## high quartz (silicon(IV) oxide)
HSE06@PBE results
calculated band gap: 7.36 eV
measured: SiO2 (amorphous, fused silica): band gap 9.0 eV (298 K)

## ordered Mg$_{0.5}$Zn$_{0.5}$ (Pmmn), (100) slab, slab thickness = 4.7 Å
GGA-PBEsol results
calculated band gap: 0.00 eV
measured: bulk Mg0.5Zn0.5 (oP4 (AuCd type), Pmma): band gap 0 eV (a metal, no gap)

## Al$_{2}$GaN$_{3}$ (Cmc2$_{1}$)
HSE06@PBE results
calculated band gap: 4.76 eV
measured: Al2GaN3 (alloy, P63mc): band gap 4.87 eV (film, optical transmittance and reflectance)

## ordered Cd$_{0.2}$Zn$_{0.8}$Se (I-4m2), (100) slab, slab thickness = 6.1 Å
GGA-PBE results
calculated band gap: 1.98 eV
measured: Cd0.2Zn0.8Se (alloy, zincblende, F-43m): band gap 2.37 eV (film, 300 K, spectroscopic ellipsometry)

## AlInN$_{4}$ScY (P2/m)
r²SCAN0 results
calculated band gap: 3.69 eV

## antifluorite disodium selenide (Fm-3m), (110) slab, slab thickness = 19.3 Å
HSE06@PBE results
calculated band gap: 2.83 eV

## CuAg2TaS2Te2 (Cmm2)
PBE0 results
calculated band gap: 2.91 eV

## As$_{2}$Ga$_{3}$P (P6$_{3}$mc)
HSE06@PBE results
calculated band gap: 1.50 eV

## ordered Hf$_{0.25}$Ti$_{0.75}$N (C2/m), (010) slab, slab thickness = 7.6 Å
GGA-PBEsol results
calculated band gap: 0.00 eV

## SnGeO4 (Cmmm)
LDA results
calculated band gap: 0.66 eV

## titanium(IV) oxide(B), (100) slab, slab thickness = 11.6 Å
LDA results
remark: doubtful: the cell's symmetry or starting geometry may have kept it from a lower structure
calculated band gap: 1.64 eV
measured: TiO2 (TiO2 (B), C2/m): band gap 3.0 eV (n-type)

## B1 yttrium(III) nitride
GGA-PBE results
calculated band gap: 0.16 eV
measured: band gap 1.5 eV

## 3R-tungsten(IV) sulfide
r²SCAN results
calculated band gap: 1.15 eV
measured: optical gap 2.07 eV (3R)

## CdGeI$_{4}$ (Pm), 2D sheet, N = 2 layers
HSE06@PBE results
remark: doubtful: the step to a band edge, which was taken from another method's bands, may not hold here
calculated band gap: 2.65 eV

## ordered Na$_{0.75}$Li$_{0.25}$S (P-6m2), (11-20) slab, slab thickness = 4.3 Å
HSE06@PBE results
calculated band gap: 2.78 eV

## phenacite-type trigermanium tetranitride, (0001) slab, slab thickness = 4.6 Å
GGA-PBEsol results
calculated band gap: 0.39 eV